formula	symmetry	functional	result	measured
TiMnNi2Ir2Al2	P-4m2	r2SCAN meta-GGA	magnetic moment 0.60 μ_B/atom	-
KNa(OH)2	I4/mcm	HSE06 hybrid DFT	theoretical electronic band gap 5.41 eV	-
tetragonal MnAg2Au5 intermetallic	I4/mmm	r2SCAN meta-GGA	logarithmic volume derivative of the magnetic moment 0.24; K 133 GPa	-
triclinic Ni7 O24 P6	P-1	r²SCAN+U	magnetic moment 0.27 μ_B/atom	-
Ti2NbIn	P4/mmm	r2SCAN meta-GGA	unscreened Drude plasma frequency ħω_p 3.89 eV; lowest principal unscreened plasma frequency 2.97 eV; lowest volume plasmon energy Ep 17.11 eV; solar absorptance of an opaque sample 44 %; T_vis of a 10 nm film 20 %; hyperbolic spectral bandwidth Δ(ħω) 0.00 eV	-
orthorhombic Sc3Pt4In intermetallic	Pmma	r2SCAN meta-GGA	density of states at the Fermi level 0.45 per eV per atom	-
rhombohedral Mg4PdPt2Au intermetallic	R-3m	r2SCAN meta-GGA	Pd 4d electron count per atom (filled states) 9.7; Pd 4d-band center vs. EF (occupied states) -3.10 eV; Pt 5d electron count per atom (filled states) 9.5; Pt 5d-band center vs. EF (occupied states) -3.20 eV; Au 5d electron count per atom (filled states) 9.8; Au 5d-band center vs. EF (occupied states) -5.25 eV	-
rhombohedral La3Pt8Au intermetallic	R3m	r2SCAN meta-GGA	DOS(EF) (with SOC) 0.56 per eV per atom	-
orthorhombic iron ruthenium oxide FeRu3O6	Cmmm	r²SCAN+U	Fe 3d electron count per atom (filled states) 6.2; Fe 3d-band center vs. EF (occupied states) -4.23 eV; Ru 4d electron count per atom (filled states) 6.1; Ru 4d-band center vs. EF (occupied states) -3.12 eV; O 2p electron count per atom (filled states) 4.9; O 2p-band center vs. EF (occupied states) -5.19 eV	-
monoclinic gallium chromium selenide GaCr3Se5	C2/m	r2SCAN meta-GGA	mean atoms-in-molecules (AIM) basin volume for Ga 27.6 Å³; mean atoms-in-molecules (AIM) basin volume for Cr 10.7 Å³; mean atoms-in-molecules (AIM) basin volume for Se 27.7 Å³	-
tetragonal aluminum bismuth phosphide Al2BiP	I-42d	r²SCAN+rVV10 shifted to the HSE06 gap	long-wavelength refractive index 3.21; ε_inf 10.3; RI at 589 nm 3.80; double refraction at long wavelengths 0.027; Δn at 589 nm 0.016; photon energy at which the direct absorption coefficient reaches 1 μm⁻¹ 2.21 eV	-
monoclinic C1 Se5 V4	C2/m	r2SCAN meta-GGA	Fermi-level DOS projected onto V 3d orbitals (per eV per V atom) 0.48; Fermi-level DOS projected onto C 2p orbitals (per eV per C atom) 0.023; Fermi-level DOS projected onto Se 4p orbitals (per eV per Se atom) 0.10	-
Ba3Pd	Cmcm	r²SCAN+rVV10	Ba 5p electron count per atom (filled states) 6.0; Ba 5p-band center vs. EF (occupied states) -14.40 eV; Pd 4d electron count per atom (filled states) 9.7; Pd 4d-band center vs. EF (occupied states) -2.79 eV	-
orthorhombic vanadium cobalt boride VCoB	Cmcm	r2SCAN meta-GGA	ΔHf -0.54 eV/atom	-
monoclinic Rh2Cu5 intermetallic	C2/c	r2SCAN meta-GGA	volume-specific absorption cross-section σ_abs/V of a small sphere in H₂O (400–700 nm) 14 μm²/μm³; volume-specific absorption cross-section σ_abs/V of a small sphere in H₂O (700–1350 nm) 3.6 μm²/μm³	-
triclinic C7H10AgN3O3	P-1	r²SCAN+rVV10	average net Bader charge per Ag atom 0.59 e; average net Bader charge per C atom 0.19 e; average net Bader charge per O atom -0.59 e; average net Bader charge per N atom -0.51 e; average net Bader charge per H atom 0.14 e	-
monoclinic Ru2 S3 Se1	P21	r2SCAN meta-GGA	shear modulus μ 122 GPa; E 296 GPa; negative ratio of transverse to axial strain 0.21; theoretical density 6.69 g cm⁻³; K 172 GPa; universal anisotropy 0.37	-
triclinic C6H8AgIN2	P-1	r²SCAN+rVV10	cell volume per atom 11.5 Å³ per atom	volume = 12.27 Å³/atom (293 K, diffraction)
tetragonal Sc4Co3In intermetallic	P4/mmm	r2SCAN meta-GGA	lightness (L*) 73; a* (CIELAB colour) -1; CIELAB b* -4; C*ab 4	-
orthorhombic Sc2RhCuIn4 intermetallic	Amm2	r2SCAN meta-GGA	lightness (L*) 75; a* (CIELAB colour) 3; CIELAB b* -2; C*ab 3	-
Sn3Bi4	P-43m	r²SCAN+rVV10 shifted to the HSE06 gap	long-wavelength refractive index 4.92; ε_inf 24.2; RI at 589 nm 4.42; photon energy at which the direct absorption coefficient reaches 1 μm⁻¹ 0.46 eV; theoretical offset of the absorption onset above the band gap 0.21 eV; photon energy at which the direct absorption coefficient reaches 10 μm⁻¹ 1.21 eV	-
rhombohedral NiIr intermetallic	R-3m	r2SCAN meta-GGA	shortest Ni–Ir bond length 2.59 Å	-
orthorhombic lanthanum gallium germanide LaGa3Ge	Cmcm	r2SCAN meta-GGA	Ga 4p electron count per atom (filled states) 2.0; Ga 4p-band center vs. EF (occupied states) -3.89 eV; Ge 4s electron count per atom (filled states) 1.3; Ge 4s-band center vs. EF (occupied states) -8.98 eV; Ge 4p electron count per atom (filled states) 2.7; Ge 4p-band center vs. EF (occupied states) -3.75 eV	-
monoclinic calcium bismuth oxide CaBiO3	P21/c	r2SCAN meta-GGA	elastic constant C11 195 GPa; elastic constant C12 98.0 GPa; elastic constant C13 73.6 GPa; elastic constant C22 237 GPa; elastic constant C23 77.2 GPa; elastic constant C33 194 GPa	-